Crystal & Symmetry & Case & Functional & Theoretical maximum bandgap in the neighbourhood of the Fermi energy [eV] & Theoretical E$_{LUMO}$ − E$_{HOMO}$ [eV] & experiment \\
\hline
WSSe & Pm & neutral S vacancy (site 2 of 4), 24-atom cell & rev-vdW-DF2 & 0.667 & 0.667 & WSSe (P3m1): optical gap 1.84 eV (film, 1 layer, photoluminescence band centre) \\